Crystal & Symmetry & System & Theory & Remark & Result & measured \\
\hline
Hf₂SeSTe₂ & - & 2D slab & rSCAN & - & computed band gap 0.00 eV & - \\
SrAu₂O₄ & I4₁/a & neutral point defect Auᵢ, 28-atom supercell & HSE06 & - & computed widest gap near the Fermi level 1.922 eV; computed gap between filled and empty levels 0.376 eV; net spin moment of the cell 0.997 μB; largest spin moment on one atom 0.221 μB & - \\
D022 TaGa₃ & - & - & PET-MAD-S 1.6 (machine-learned potential) & - & volume 15.5 Å³/atom & volume = 16.05 Å³/atom (diffraction) \\
wurtzite MgSe & P6₃mc & - & revTPSS & - & computed band gap 2.96 eV & MgSe (zinc blende, F-43m): band gap = 4.05 eV (300 K) \\
In₃P₂As (112̄0) & P3m1 & 8.5 Å slab & LDA & - & ionization potential 5.26 eV & - \\
rhombohedral graphite (C) & R3̄m & 2D slab, 3 layers thick & r2SCAN & doubtful: it includes the strain energy of another functional's geometry & cleavage energy 0.08 J/m2 & - \\
Ge₂SbGaTe₅ & P3m1 & - & r2SCAN & - & density of states within about 0.4 eV of the Fermi level 0.300 states/eV per atom & - \\
Cr₃Si & Pm3̄n & point defect Ti_Cr, site fraction 1/24 & PBEsol & - & lattice constant a 4.481 Å; mean distance from the doped site to its 14 nearest neighbours 2.625 Å; change in volume per atom 1.106 % & - \\